We ran GGA-PBEsol on alpha-cristobalite GeO2 (space group P41212) (+1.5% uniaxial strain along [100]) and found that its calculated min. direct gap is 3.367 eV. Measurements on unstrained GeO2 (rutile, P42/mnm) find a band gap of 4.68 eV (10 K, optical absorption).

We ran HSE on GdB<sub>6</sub> (space group Pm-3m, #221) and found that its calculated band-gap energy is 0.00 eV.

We ran vdW-DF-cx on Tl<sub>2</sub>At<sub>3</sub> (space group I4<sub>1</sub>/amd, #141) and found that its calculated band-gap energy is 0.00 eV.

We ran HSE on In2Ga2AlAs5 (space group I-4m2) and found that its electron effective mass m* is 0.06 m_e.